| formula | symmetry | system | theory | remark | result | measured |
|---|---|---|---|---|---|---|
| NaBa2Sr2B3N6 | Fmmm | - | AM05 | - | volume 16 Å³/atom | - |
| Sn2WMoS8 | P3m1 | -1% uniaxial strain along [1-100] | MACE-MPA-0+D3(BJ) (machine-learned potential) | - | energy relative to the unstrained cell 0.979 meV/atom; uniaxial stress, positive in tension -1.580 GPa | - |
| Zr3NiGe2Si2 | Pmm2, no. 25 | under 15 GPa pressure | PBEsol | - | density of states within about 0.2 eV of the Fermi level 0.380 states/eV per atom | - |
| TiIn3C3 | P63/mmc | - | PET-OMat-S (machine-learned potential) | without LO-TO splitting | top optical phonon 683 cm-1 | - |
| tantalum hemicarbide | I4/mcm, no. 140 | - | r2SCAN | - | volume 13 Å³/atom | Ta2C (P-3m1): volume 13.77 Å³/atom (293 K, diffraction) |
| RhCo3N | Pm-3m, no. 221 | - | SCAN+rVV10 | - | energy of formation 0.0 eV/atom | - |
| Cu4Hf2Se5S | Pm | - | LDA | - | median energy of the optical transitions 3.019 eV | - |
| Ca2CeIn9 | I4/mmm | - | SevenNet-l3i5 (machine-learned potential) | without LO-TO splitting | top optical phonon 136 cm-1 | - |
| Mg2Ni2Al | Immm, no. 71 | strained +6.75% in shear between [001] and [100] | EAM (force field) | doubtful: it relaxed to a cell whose proportions differ from the given one's by over 8% | energy relative to the unstrained cell 3.612 meV/atom; shear stress 0.984 GPa | - |
| ordered Mg0.5Hg0.5GeAs2 | I-4, no. 82 | - | MACE-MPA-0 (machine-learned potential) | - | lowest optical phonon at the zone centre (negative if imaginary) 24.17 cm⁻¹ | - |
| Cs2SnO2 | P-1, no. 2 | - | r2SCAN | - | volume 28 Å³/atom | - |
| Ta2Co | I4/mcm, no. 140 | uniaxial strain ε = +1.6% along [001] | EAM (force field) | - | volume 16 Å³/atom | unstrained Ta2Co (I4/mcm): volume 15.49 Å³/atom (diffraction) |